La4Ba3O9 (space group R3), P_O (site 3 of 3), 1 out of 18 by PBEsol+D3(BJ) (remark: doubtful: it includes the strain energy of another functional's geometry) → substitution energy 5.5 eV
CuRh3Sc4(1 1 0) (space group P4/mmm), 6.7 Å thick by SevenNet-l3i5 (machine-learned potential) → surface energy 1.1 J/m²
HgS(1 0 1) (space group P42/mnm), 14.4 Å thick by PET-OMAD-S (machine-learned potential) → surface energy 0.2 J/m²
Fe3V2Ta(1 0 1) (space group P4/mmm), 10.7 Å thick by LDA (remark: doubtful: it includes the strain energy of another functional's geometry) → surface energy 3.3 J/m²
AlCo6Ta (space group P-6m2), V_Co^{0} (site 2 of 2), 24 atoms per supercell, pure elements as reference by PET-OMat-S (machine-learned potential) → defect formation energy 1.4 eV
Ir3Ca5S9O3 (space group P-62m) by r²SCAN → spin polarisation near the Fermi level 14.70 %, largest spin moment on one atom 0.242 μB
MoPtNi2 (space group I4/mmm), neutral Pt vacancy, 32-atom cell, from the pure elements by SOGGA → defect formation energy 2.7 eV
NiAu2In (space group P4/mmm), neutral In-on-Ni antisite, 32-atom cell, from the pure elements by r²SCAN → defect formation energy 0.5 eV
Y5LaN6 (space group C2/m) by r²SCAN → elastic Debye temperature 573.6 K
W2Ti2CN(1 0 0) (space group I-4m2), 4.2 Å thick by r²SCAN → work function 3.9 eV
AlCuFeTi(1 1 0) (space group F-43m), 16.6 Å thick by r²SCAN → work function 4.4 eV
CdTl2SiTe4 (space group I-42m) by ωB97X → calculated band gap 4.8 eV
Ca2IrO4 (space group Cmmm) by vdW-DF-cx → volume 14 Å³ per atom [measured: Ca2IrO4 (P-62m): volume 11.70 Å³/atom (diffraction)]
W2VGeSi5 (space group I4mm) by r²SCAN+SOC → density of states within about 0.4 eV of the Fermi level 0.246 states/eV per atom
Ni3Si(1 0 0) (space group I4/mmm), 5.2 Å thick by HSE03 → calculated band gap 0.0 eV [measured: bulk Ni3Si (Pm-3m): band gap 0 eV (metallic, no gap)]
Al3La12Mg (space group P4/mmm), V_La^{0} (site 4 of 5), 32 atoms per supercell by GGA-PBEsol → density of states within about 0.4 eV of the Fermi level 1.239 states/eV per atom
LaY2In9 (space group P4/mmm), Sc substituting for Y, 1 in 4 by r²SCAN → lattice constant a 4.645 Å, lattice constant c 13.94 Å, mean distance from the doped site to its 12 nearest neighbours 3.224 Å, change in volume per atom -1.214 %
Mo2TiWS8 (space group Pmm2), Sb_Mo (site 2 of 2), 1 out of 4 by r²SCAN+D3(BJ) → substitution energy 4.2 eV
BiSb3W2O12 (space group Cm) by r²SCAN (remark: doubtful) → hole mass (harmonic mean over directions) 3.101 m_e
KNa2P (space group Pmmn), (010) surface, 6.4 Å film by HSE12 (remark: doubtful: it includes the strain energy of another functional's geometry) → surface energy 0.3 J/m²
Sc4Pt2AgZn (space group R-3m), (11-20) surface, 11.6 Å film by r²SCAN+SOC → work function 3.7 eV
Cd3Hg2STe4 (space group R3m), (11-20) surface, 9.0 Å film by EV93 → calculated band gap 1.4 eV
Pt2Ta2HfS10 (space group P-1) by rVV10 → density of states within about 0.4 eV of the Fermi level 0.316 states/eV per atom
Zn4S3Se (space group Cm) by r²SCAN → calculated widest gap near the Fermi level 2.314 eV, calculated gap between filled and empty levels 2.314 eV